First-principles data

Crystal, Symmetry, System, Method, Remark, Result, measured
Ca3YAl8, No. 156, -, AM05, -, density of states within about 0.4 eV of the Fermi level 0.526 states/eV per atom, -
InGa2AlSb3As, No. 38, -, HSE, -, hole mass (harmonic mean over directions) 0.101 m_e; energy of mixing from InGa2AlSb4 and InGa2AlAs4 in the Amm2 structure 11.41 meV/atom, -
Mg3ZnO2S2, No. 5, -, HSE, -, volume 16.1 Å³ per atom, -
NaCl-type cadmium sulphide, -, "(001) biaxial strain, ε = +1%", r²SCAN, -, volume 20.6 Å³ per atom, unstrained CdS (F-43m): volume 24.81 Å³/atom (diffraction)
AgHg2GaS4, No. 121, "(001) biaxial strain, ε = +2%", HISS+SOC, -, "calculated smallest direct gap 1.687 eV; energy relative to the unstrained cell 3.430 meV/atom; mean in-plane stress, positive in tension 1.160 GPa", -
Ti2GaAl, No. 225, -, GGA-PBEsol, without LO-TO splitting, highest zone-center phonon frequency 298 cm⁻¹, -
W4TiC5, No. 38, -, GGA-PBEsol, -, formation energy -0.20 eV per atom, -
Ca2AlGaO5, No. 8, -, GGA-PBEsol, -, static dielectric constant 11.9, -
Ca2MgN2, No. 12, "(001) biaxial strain, ε = -1%", DFT-LDA, -, "energy relative to the unstrained cell 1.730 meV/atom; mean in-plane stress, positive in tension -1.692 GPa", -
SnFBr, No. 12, 6 GPa, DFT-LDA, -, lowest optical phonon at the zone centre (negative if imaginary) 46.89 cm⁻¹, -
CuAl4GaO8, No. 160, -, HSE, doubtful: it includes the strain energy of another functional's geometry, energy of mixing from CuGa5O8 and CuAl5O8 in the F-43m structure 15.76 meV/atom, -
RbLi2InBrCl5, No. 1, -, GGA-PBEsol, -, transverse speed of sound in a polycrystal 1.616 km/s; elastic Debye temperature 177.0 K, -
CsBeP, No. 129, -, r²SCAN, -, calculated band gap 0.92 eV, -
Sc3VO6, No. 146, -, OFR2, -, net magnetic moment 0.20 μB per atom, -
YRu2P2, I4/mmm, -, GGA-PBEsol, -, formation energy -1.12 eV per atom, -
LuSi2TaO8, I-4, -, r²SCAN, -, volume 9.8 Å³ per atom, -
CsMgInBr2Cl4, No. 5, -, r2SCAN+D4+SOC, -, calculated smallest direct gap 3.966 eV, -
ZrTi2GeO8, No. 82, -, PBEsol0, -, volume 9.7 Å³ per atom, -
Hf2Mo, No. 139, at the lattice parameters of Nb2Mo, r²SCAN, -, mean distance to the nearest neighbour 2.736 Å; mean distance from the Hf site to its 14 nearest neighbours 3.014 Å, -
ScTiB4, No. 191, -, PET-MAD-S 1.6 (machine-learned potential), -, elastic constant C44 196.2 GPa; Poisson's ratio (Hill average) 0.102; longitudinal speed of sound in a polycrystal 10.57 km/s; transverse speed of sound in a polycrystal 7.033 km/s; elastic Debye temperature 1093 K, "Sc0.5Ti0.5B2 (alloy, P6/mmm): Debye temperature 1060 K (calorimetric)"
In4NP2Bi, No. 25, -, HSE, "doubtful: differences from other cells or methods may come from unequal k-meshes, smearings or other settings", lowest optical phonon at the zone centre (negative if imaginary) 27.05 cm⁻¹, -
BeCu2SiS4, No. 121, "under biaxial strain of +3% in the (100) plane, other dimensions fixed", GGA-PBEsol, doubtful, static dielectric constant 9.8, -
RbLiBr2, No. 71, uniaxial strain ∥ [100]: -1.5%, r²SCAN, without LO-TO splitting, highest zone-center phonon frequency 375 cm⁻¹, -
Ga2Al2N3P, Cmm2, -, SCAN, -, calculated smallest direct gap 0.448 eV, -